According to r2SCAN+rVV10, LiTaIrGa (F-43m) has a mass density of 13.16 g/cm³ and an E_coh of 5.79 eV/atom.
According to r²SCAN, HfTaNbC3 (P3m1) has a mass density of 11.68 g/cm³, a signed distance to the hull of all other phases (positive above) of 4 meV atom⁻¹, an E_coh of 8.10 eV/atom and a Fermi-level density of states of 0.25 per eV per atom.
At the r²SCAN level, TiTa2W5Hg (P4/nmm) shows an area-weighted mean surface energy from the Wulff construction of 1.32 J/m2, a Wulff area fraction of the main facet family of 69 %, an ECS flatness of 4.31, an elongation of the equilibrium crystal habit of 1, a sphericity (Wulff construction) of 0.64 and an energy of formation for a particle 5 nanometres in size of 0.176 eV/atom.
At the HSE level, magnesium germanium nitride (I-42d) shows a calculated min. direct gap of 3.93 eV. In the lab, MgGeN2 (Pna21) shows a band gap of 4.28 eV (film, optical transmittance).
At the r²SCAN level, Ni3Te4 (P-3m1) shows a formation energy per atom of -0.18 eV/atom.
According to r²SCAN, GeWO4 (P21/c) has a signed distance to the hull of all other phases (positive above) of 72 meV atom⁻¹.
At the r²SCAN level, FeCoB8 (P2/m) shows an E-modulus of 453 GPa.
According to r²SCAN, a (210) slab of Hf3Cu4Sn4 (P-43m) has a work function φ of 4.20 eV.
At the r²SCAN level, LaSc18Hf5N24 (I4/mmm) shows a signed distance to the hull of all other phases (positive above) of 44 meV atom⁻¹ and an E_coh of 6.77 eV/atom.
According to HSE, Sr5Ta4O15 (P-3m1) has a calculated min. direct gap of 4.51 eV and a calculated band gap in the presence of spin-orbit coupling of 4.39 eV. Measurements on it find a band gap of 4.51 eV (powder, optical absorption) and a band gap of 4.75 eV (powder).
At the r²SCAN level, the (001) surface of Ta2WAu (P4/nmm) shows a ΔE_ads of undissociated H2O at the r²SCAN level of -0.25 eV.
At the r²SCAN level, Rb3MnRh2Hf4O14 (P-1) shows a mass density of 6.05 g/cm³, a signed distance to the hull of all other phases (positive above) of 69 meV atom⁻¹ and an E_coh of 5.99 eV/atom.